DFT results

formula; space group; case; theory; result; measured
Li2HCl; R-3m; +2% biaxial strain in the (0001) plane; HSE06@PBE; computed smallest direct gap 5.029 eV; -
Zr3CaSrO8; Cm; -; HSE06; computed smallest direct gap 5.684 eV; -
Zn2CaSrCl8; I-4; -; r2SCAN; computed smallest direct gap 5.153 eV; -
In2GaTeSe2; Cm; -3% uniaxial strain along [100], other dimensions held; N12; computed smallest direct gap 0.707 eV; -
Hg2TeS; P1; [100] axis strained uniaxially by +3.6%; GW (G0W0@r2SCAN); computed smallest direct gap 1.548 eV; -
RhCaRbF6; F-43m; -; HSE06; computed smallest direct gap 4.698 eV; -
RbCaH3; Pm-3m; -; HSE06; "computed smallest direct gap 4.479 eV; hole mass (harmonic mean over directions) 1.713 m_e"; -
LuLaGeN2O2; P3m1; -; r2SCAN; computed smallest direct gap 1.909 eV; -
Pb2SnTeO4Br2; Amm2; +1.2% (100) biaxial strain; LDA; computed smallest direct gap 1.572 eV; -
OF2; I41/amd; at 0.5 GPa; PBEsol+D3; computed smallest direct gap 2.594 eV; -
PbAs4Se7; P-3m1; -; HSE06; computed smallest direct gap 0.719 eV; -
PtZrHfSe6; Cm; -; DD-PBE0; computed smallest direct gap 1.073 eV; -
Ti3La4O12; R-3; pressure: 12 GPa; HSE06; computed smallest direct gap 4.601 eV; Ti3La4O12 (R-3): optical gap = 3.9 eV (at an unstated temperature, from a diffuse-reflectance Tauc plot, on a powder)
Rb2TeCl4I2; I4/m; in the Cs2TeCl4I2 lattice; HSE06; computed smallest direct gap 2.906 eV; -
C6H8N3S5Re; P-1; -; rVV10; computed smallest direct gap 1.418 eV; -
Ti2N2O; C2/m; in the Zr2N2O lattice; r2SCAN; computed smallest direct gap 1.393 eV; -
Zn4HgS2Se3; R3m; -; r2SCAN; computed smallest direct gap 1.236 eV; -
Na4Y2ScInS8; C2/m; +1% biaxial strain in the (100) plane; HSE06; "computed smallest direct gap 2.186 eV; median energy of the optical transitions 6.808 eV"; -
Na2BrI; R-3m; -; HSEsol; "computed smallest direct gap 4.277 eV; energy relative to the Imma structure -5.64 meV/atom"; -
Si2CN4; Aea2; -; rMS-RPBEl; computed smallest direct gap 4.896 eV; -
foordite SnNb2O6; -; -; evGW0@r2SCAN; computed smallest direct gap 3.433 eV; -
TiSiC2; P63mc; [11-20] axis strained uniaxially by +0.75%; LDA; computed smallest direct gap 1.135 eV; -
C6Cl6; P21/c; -; B3PW91; computed smallest direct gap 5.032 eV; -
PS3F; Pc; +1.2% (100) biaxial strain; r2SCAN+D3(BJ); computed smallest direct gap 2.491 eV; -